Computed values

When ZnGa2Se4 (I-4) is measured, the band gap is 2.2 eV (defect chalcopyrite, 298 K, approximate) and the density is 5.21 g/cm³ (defect chalcopyrite, structure uncertain). According to HSE06+D3, defect chalcopyrite ZnGa2Se4 (I-4) has a theoretical direct gap Eg^dir of 2.65 eV, a ρ_calc of 5.35 g cm⁻³ and a formation energy with respect to competing phases of -29 meV atom⁻¹. At the r²SCAN level, a (0 0 1)-oriented As6Co4K3W2 surface (C2/m, No. 12) shows a work function of 1.34 eV. At the r2SCAN+rVV10 level, the (210) surface of LiPt (Pm-3m) shows a work function of 3.92 eV. At the VASP (PBEsol with hybrid band edges) level, Li-doped ZnTe (10^20.4 cm⁻³) grown at 1000 °C with an anion share of 0.8 shows a log10 of the hole concentration in cm⁻³ of 18.61, an EA − EV of 0.0447 eV, a common logarithm of the solubility per cubic centimeter of 21.08 and a dopant supersaturation of -0.108 eV. At the the Hubbard-I limit (on PBEsol, with multiplets scaled to measurement) level, I2SiTm2 (R-3m, No. 166) shows a f-ion valence in the Hubbard-I approximation of 3 and a valence-band-to-f charge-transfer energy in the Hubbard-I approximation of 2.3 eV. At the r²SCAN level, a (0 1 2)-oriented B4Ba2Rh5 surface (Fddd, No. 70) shows an E_surf of 1.18 J m-2. At the r2SCAN+rVV10 level, the (0001) surface of Ba3Si4H2 (R-3m) shows an E_surf of 0.43 J m-2. According to GGA-PBE, K2Si12Th5 (Immm, No. 71) has a volume per atom of 22.5 Å³/atom. At the G0W0 from r2SCAN level, CsLiCdS2 (I-4m2) shows a lowest direct Eg^QP (G0W0 from r2SCAN) of 3.89 eV and an Eg,dir − Eg (G0W0 on r2SCAN) of 0.00 eV. At the r²SCAN level, Al2O7Sc2Zn (R3m, No. 160) shows a modulus of elasticity in shear of 85 GPa and a Young's modulus of 223 GPa. According to HSE06+D3, wurtsalt ZnZrN2 (P3m1) has a volume per atom of 11.9 Å³/atom. At the r²SCAN level, GeRhYb (Pnma, No. 62) shows a heat of formation of -0.92 eV per atom. According to the Bethe-Salpeter equation (on r2SCAN's bands), Cu3TaTe4 (P-43m, No. 215) (gap: HSE06) has a BSE binding energy of the lowest singlet exciton of 0.154 eV, an energy offset ΔE of the lowest optically bright exciton from the lowest singlet state of 24 meV, a total oscillator strength f_tot of the first bright exciton of 0.15 per nm³ and a f_osc (first bright exciton, optimal polarization) of 0.1 per nm³. According to r2SCAN+rVV10, the (110) surface of SrSnP (P4/nmm) has an E_surf of 0.54 J m-2. When Ba3MgSb2O9 (P63/mmc) is measured, the volume is 14.21 Å³/atom (diffraction). According to r²SCAN, Ba3MgSb2O9 (P63/mmc) has a volume per atom of 14.3 Å³/atom. At the r2SCAN+rVV10 level, the (001) surface of YSb2O4Cl (P4/mmm) shows a semilocal IP of 6.50 eV and a CBM depth below vacuum (semi-local functional) of 5.34 eV.